Computed values

SrLaFeSnO6 (Pc) by HSE06 -> cell volume per atom 13 A^3/atom
Ba3Ag4Bi4 (Immm) by r²SCAN -> cell volume per atom 30 A^3/atom
Rb2SnO3 (rubidium stannate) (Cmcm) by r²SCAN -> cell volume per atom 19 A^3/atom
FeGa2Se4 (I-4) by r²SCAN -> cell volume per atom 24 A^3/atom
La4IrSe3 (Cmmm) by r2SCAN+rVV10 -> cell volume per atom 28 A^3/atom
Cs3La3HgCd2Se9 (Cmcm) by r2SCAN+rVV10 -> cell volume per atom 33 A^3/atom
Sr4TiN4 (P-1) by HSE06 -> cell volume per atom 18 A^3/atom
Ca16MnZr15O48 (P-1) by r2SCAN0 -> cell volume per atom 13 A^3/atom
kotulskite (palladium monotelluride) by revTPSS -> cell volume per atom 21 A^3/atom [expt.: volume 21.17 Å³/atom (diffraction)]
CuPt-ordered InGaP2 (R3m) by HSE06+D3 -> cell volume per atom 22 A^3/atom
monoclinic barium magnesium disilicate by r²SCAN -> cell volume per atom 15 A^3/atom
Ra2Ru3O8 (C2/m) by r²SCAN -> cell volume per atom 16 A^3/atom
Mn9FeCo8Al18 (C2/m) by r²SCAN -> cell volume per atom 12 A^3/atom
YCo2GeC (Cmcm) by r²SCAN -> cell volume per atom 13 A^3/atom
BaAl5 (P6/mmm) by r2SCAN+rVV10 -> cell volume per atom 22 A^3/atom
ThMo2Ge2C (P4/mmm) by r2SCAN+rVV10 -> cell volume per atom 16 A^3/atom
KSbO2 (C2/c) by r2SCAN+rVV10 -> cell volume per atom 18 A^3/atom
antifluorite dimagnesium carbide by HSE06 -> cell volume per atom 13 A^3/atom
LaNi4Rh (Cmmm) by r²SCAN -> cell volume per atom 15 A^3/atom
LaRh3 (Pm-3m) by r²SCAN -> cell volume per atom 17 A^3/atom [expt.: LaRh3 (R-3m): volume 18.06 Å³/atom (diffraction)]
NOClF4 (I4cm) by r2SCAN+rVV10 -> cell volume per atom 14 A^3/atom
Sr3BiBr3 (I4132) by r2SCAN+rVV10 -> cell volume per atom 38 A^3/atom
CaPb2O2Br2 (C2/m) by optB86b-vdW -> cell volume per atom 24 A^3/atom
BaGa2As2 (P21/c) by r²SCAN -> cell volume per atom 26 A^3/atom [expt.: volume 25.62 Å³/atom (200 K, diffraction)]
TbMg4O(BO3)3 (Cm) by r²SCAN -> cell volume per atom 10 A^3/atom
Y6Bi17CrO36 (P1) by r²SCAN -> cell volume per atom 17 A^3/atom
Ti3Ta2C4 (C2/m) by r²SCAN -> cell volume per atom 12 A^3/atom
Bi6UO12 (R-3) by r²SCAN -> cell volume per atom 16 A^3/atom
ScWSi (P-62m) by r²SCAN -> cell volume per atom 17 A^3/atom
CaPd5Ge2 (Immm) by r²SCAN -> cell volume per atom 17 A^3/atom
Cu3VSe4 (copper vanadium selenide) (I-42m) by r²SCAN -> cell volume per atom 21 A^3/atom
ThIr3 (Pm-3m) by r²SCAN -> cell volume per atom 18 A^3/atom